Simulation summary

| compound | space group | system | functional | result | lab value |
|---|---|---|---|---|---|
| K2NaVI6 | R-3 | - | r2SCAN+U+rVV10 | electron density of states mass 2.8 m_e; effective density of conduction states at 300 K 1.2e+20 per cm³; distance to the next conduction band of its spin 1.00 eV; distance to the conduction bottom of the other spin 1.29 eV; hole mass 1.2 m_e; hole density of states mass 0.95 m_e | - |
| Sr5La5CuNi4O20 | P1, no. 1 | - | r2SCAN+U | formation energy -2.65 eV/atom | - |
| Cs2CaThS4 | P2/m | - | r2SCAN+rVV10 | calculated band gap 2.42 eV | - |
| Cu2Ge(PO4)2(OH)2·4H2O | P21/c, no. 14 | - | r2SCAN shifted to the HSE06 gap | refractive index at long wavelengths 1.57; electronic permittivity 2.47; refractive index at 589 nm 1.58; birefringence at long wavelengths 0.043; birefringence at 589 nm 0.045; Abbe number 70 | - |
| Rh4Pt3Cu | C2/m, no. 12 | - | r²SCAN | electrons per atom (filled shells, Rh 4d) 8.2; band centre from the Fermi level (filled shells, Rh 4d) -2.77 eV; electrons per atom (filled shells, Pt 5d) 8.9; band centre from the Fermi level (filled shells, Pt 5d) -3.83 eV; electrons per atom (filled shells, Cu 3d) 9.7; band centre from the Fermi level (filled shells, Cu 3d) -2.54 eV | - |
| V2O5 | Pbam, no. 55 | - | r²SCAN | field gradient Vzz (V) 5.67 ×10²¹ V/m²; field gradient's asymmetry (V) 0.50; quadrupole coupling size (V) 7.13 MHz; highest NQR line (V) 1.49 MHz | V2O5 (Pmmn): field gradient asymmetry = 0.04 (for V, by nuclear magnetic resonance, on a single crystal), quadrupole coupling = 0.805 MHz (for V, for ⁵¹V, by nuclear magnetic resonance, on a single crystal) |
| Ir3PtGa4 | P4/mmm | 193Ir Mössbauer spectrum | r²SCAN | mean isomer shift against Ir metal -0.93 mm/s | - |
| Ba3Ta6Si4O26 | P-62m | - | r²SCAN | mean Bader basin volume (Ba) 23.0 Å³; mean Bader basin volume (Ta) 9.0 Å³; mean Bader basin volume (Si) 2.8 Å³; mean Bader basin volume (O) 15.3 Å³ | - |
| YbPtSi | Pnma, no. 62 | - | r²SCAN | field gradient Vzz (Si) 2.58 ×10²¹ V/m²; field gradient's asymmetry (Si) 0.06 | - |
| Ga8Al | P-1 | - | r²SCAN | bulk modulus 61 GPa | - |
| CsCl-type CsF | Pm-3m | - | r²SCAN | elastic constant (C11) 82.6 GPa; elastic constant (C12) 5.9 GPa; elastic constant (C44) 3.5 GPa | - |
| LaInS3 | Pnma, no. 62 | - | r²SCAN | volume 22.2 Å³/atom | - |
| Sr3WN3 | Cmcm | - | r²SCAN | states at the Fermi level per eV per atom of its element (Sr 4d) 0.49; states at the Fermi level per eV per atom of its element (W 5d) 0.48; states at the Fermi level per eV per atom of its element (N 2p) 0.077 | - |
| MgNiIn | Pnma, no. 62 | - | r²SCAN | field gradient Vzz (Mg) 2.47 ×10²¹ V/m²; field gradient's asymmetry (Mg) 0.69; quadrupole coupling size (Mg) 11.9 MHz; highest NQR line (Mg) 3.32 MHz; field gradient Vzz (Ni) 2.04 ×10²¹ V/m²; field gradient's asymmetry (Ni) 0.55 | - |
| CsNaTl2I4 | P2/m | - | r2SCAN+rVV10 | electrons per atom (filled shells, Cs 5p) 6.0; band centre from the valence band top (filled shells, Cs 5p) -7.52 eV; electrons per atom (filled shells, Tl 6s) 2.0; band centre from the valence band top (filled shells, Tl 6s) -4.09 eV; electrons per atom (filled shells, Tl 6p) 0.9; electrons per atom (filled shells, I 5p) 5.5 | - |
| Ba4Co2S4I5 | I4/m, no. 87 | - | r2SCAN+rVV10 | formation energy -1.70 eV/atom | - |
| NbFeGe | P4/nmm, no. 129 | - | r²SCAN | electrons per atom (filled shells, Ge 4p) 3.1; band centre from the Fermi level (filled shells, Ge 4p) -3.96 eV | - |
| CaMg4Sn2 | P42/mnm | - | r²SCAN | colour CIELAB (L*) 82; colour CIELAB (a*) -1; colour CIELAB (b*) -1; colour CIELAB (C*) 2 | - |
| Cu2ZnSnSe3S | Cm, no. 8 | - | r²SCAN | mean Bader charge (Cu) 0.45 e; mean Bader charge (Zn) 0.84 e; mean Bader charge (Sn) 1.29 e; mean Bader charge (Se) -0.72 e; mean Bader charge (S) -0.88 e | - |
| Ba16Rh3Au5 | Cm | - | r²SCAN | formation energy -0.45 eV/atom | - |
| Na2Si3O7·H2O | P21/c, no. 14 | - | r²SCAN | elastic constant (C44) 32.7 GPa; elastic constant (C55) 36.9 GPa; elastic constant (C66) 28.7 GPa; elastic constant (C15) 3.8 GPa; elastic constant (C25) -1.2 GPa; elastic constant (C35) -10.8 GPa | - |
| Sc3Pd2PtIn3 | P-62m, no. 189 | - | r²SCAN | volume 19.5 Å³/atom | - |
| RbRu(SO4)2 | C2/m | - | r2SCAN shifted to the HSE06 gap | calculated onset above band gap 0.40 eV; onset of direct absorption at 10 per μm 3.49 eV; direct absorption at 589 nm 0.00 per μm; efficiency of an ideal solar cell 0.5 μm thick by direct absorption 3.2 % | - |
| AgAlBr2Cl2 | P1, no. 1 | - | r2SCAN+rVV10 | volume 28.8 Å³/atom | - |
| Rb5AuO2S | P4/mmm | - | r2SCAN+rVV10 | volume 30.9 Å³/atom | - |
| C14H8O4 | P21/c, no. 14 | - | r2SCAN+rVV10 | formation energy -0.28 eV/atom | - |
| La3V2N6 | I4/mmm | - | r²SCAN | interband ε2 (0.5 eV) 1.9; interband ε2 (0.75 eV) 4.0; interband ε2 (1 eV) 3.0; interband ε2 (1.25 eV) 2.3; interband ε2 (1.5 eV) 4.3; interband ε2 (2 eV) 8.1 | - |
| RbNbWO6 | Imma, no. 74 | - | r²SCAN | cohesive energy with spin-orbit coupling 6.13 eV/atom | - |
| CdUTiO6 | P-31c, no. 163 | - | r²SCAN | calculated least direct gap 2.29 eV; calculated band gap with spin-orbit coupling 2.02 eV | - |
| LiCa2Al | Fm-3m, no. 225 | - | r²SCAN | wavelength (dip in reflectance) 630 nm; reflectance (dip in reflectance) 39 % | - |
| ZrTa2Mo | Immm, no. 71 | - | r²SCAN | plasma frequency 5.74 eV; rms Fermi velocity 4.92 ×10⁵ m/s; resistivity times mean free path 7.68 ×10⁻¹⁶ Ω m²; lowest plasma frequency 4.99 eV; highest plasma frequency 6.78 eV; resistivity times mean free path along best axis 5.35 ×10⁻¹⁶ Ω m² | - |
| Y2Be2FeSi2O10 | P21/c, no. 14 | - | HSE | calculated least direct gap 4.22 eV | - |